## InGa₄PAs₄ (No. 160), pressurized to 2 GPa
HSE results
average volume per atom: 22.8 Å³/atom

## Yb₄SiSe₃ (No. 69)
HSE12s results
calculated band-gap energy: 0.00 eV

## Ag₃Rh₃Cu₆Al₄ (No. 8)
r²SCAN results
DOS near E_F (about ±0.4 eV): 0.291 states/eV per atom
G_H: 50.59 GPa
VRH Young's modulus: 136.5 GPa
ν_H: 0.349
aggregate compressional wave velocity V_P: 5.059 km s⁻¹
polycrystalline transverse sound velocity: 2.436 km s⁻¹

## Pb₃HgTe₄ (No. 166)
HSE12 results
calculated smallest direct gap: 1.200 eV

## Li₄SiGeS₆ (No. 1)
HSE results
calculated smallest direct gap: 3.913 eV

## Ge₂Sn₃ZnO₆ (No. 99), pressurized to 2 GPa
r2SCAN+rVV10 results
relative change in volume ΔV/V_0: -5.044 %

## V5Al2C3 (R-3m)
SevenNet-l3i5 (machine-learned potential) results
lowest optical-branch frequency at the BZ center (negative for an imaginary mode): 57.57 cm⁻¹

## BiSb₅S₂Te₇ (No. 8)
r2SCAN+D3(BJ) results
average volume per atom: 31.3 Å³/atom

## In₃Al₄P₄As₃ (No. 160), pressurized to 3 GPa
r²SCAN results
effective mass of electrons: 0.35 mₑ

## BaZrO₃ (No. 140)
WC results
calculated band-gap energy: 3.27 eV
measured: BaZrO3 (Pm-3m): band gap 4.93 eV (powder, diffuse reflectance)

## CoRhAl (F-43m)
SOGGA results
DOS near E_F (about ±0.2 eV): 0.860 states/eV per atom
average Fermi velocity: 3.092 10⁵ m/s
near-E_F spin polarization: -59.66 %
largest local spin magnetic moment μ_spin: 1.720 Bohr magnetons

## CaAg₂Se₄ (No. 88)
optPBE-vdW results
DOS near E_F (about ±0.4 eV): 0.372 states/eV per atom

## GaAl3P2As2 (Cmm2)
HSE results
average volume per atom: 21.6 Å³/atom

## Pb3Cu2O5 (Immm)
PBEsol+DMFT results
maximum long-time d-shell magnetic moment in the paramagnetic phase: 0.088 Bohr magnetons
largest equal-time local magnetic moment of any d shell: 0.622 Bohr magnetons
ratio of the quasiparticle effective mass to the band mass: 1.102

## Cd₂SnSe₃S (No. 1)
PET-OMAD-S (machine-learned potential) results
average volume per atom: 27.0 Å³/atom

## Hf₂TiCrN₄ (No. 10)
GGA-PBEsol results
magnetic moment per atom: 0.12 μB/atom

## Hf₄TeS (No. 51)
r²SCAN results
DOS near E_F (about ±0.4 eV): 0.440 states/eV per atom
energy difference ΔE with respect to the P-6m2 arrangement having 0% dissimilar-atom pairs: 46.43 meV per atom

## ZrPd₂Cu (No. 139)
r²SCAN results
calculated band-gap energy: 0.00 eV

## Mn₃NbZn₈ (No. 156), pressurized to 10 GPa
vdW-DF2 results
DOS near E_F (about ±0.4 eV): 0.624 states/eV per atom
near-E_F spin polarization: -30.15 %

## ε-Bi₂O₃, +2% uniaxial deformation along [100]
TM results
calculated band-gap energy: 2.27 eV
measured: unstrained Bi2O3 (tetragonal): band gap 2.78 eV

## Mg₆SnAl (No. 123), under biaxial strain of +0.5% in the (100) plane
HSE results
calculated band-gap energy: 0.00 eV

## 3R-CuAlO₂, +2% uniaxial deformation along [0001]
r2SCAN0 results
calculated band-gap energy: 4.27 eV

## B₂Al₅As₄Bi₃ (No. 160), pressurized to 1 GPa
r²SCAN results
DOS near E_F (about ±0.4 eV): 0.107 states/eV per atom

## NiAg₆ (No. 139)
GGA-PBEsol results
unit-cell edge length a: 2.839 Å
cell length c: 27.30 Å
density: 10.65 g/cc
average nearest-neighbor distance ⟨d_NN⟩: 2.748 Å

## ScGaNb₂O₈ (No. 2), under biaxial strain of +1.5% in the (010) plane
GGA-PBEsol results
E_strained − E_unstrained: 4.733 meV per atom
avg. in-plane stress (+ = tension): 4.843 GPa

## CaCoF5 (C2/m), -3% biaxial strain in the (001) plane
HSE results
average volume per atom: 13.9 Å³/atom

## MgGe₅O₆ (No. 99), pressurized to 3 GPa
PBE0@PBE results
calculated smallest direct gap: 2.411 eV

## ScTi₃P₂ (No. 107)
r²SCAN results
bulk modulus B_0: 137 GPa

## TiW₂TaSi₄ (No. 25)
PBEsol+DMFT results
calculated band-gap energy: 0.00 eV

## KAg2TlSe2 (P-3m1)
r²SCAN results
effective mass of electrons: 0.08 mₑ

## V₃IrRh (No. 65)
r²SCAN results
heat of formation: -0.33 eV per atom

## CsLi₂I₃ (No. 115)
AM05 results
average volume per atom: 39.0 Å³/atom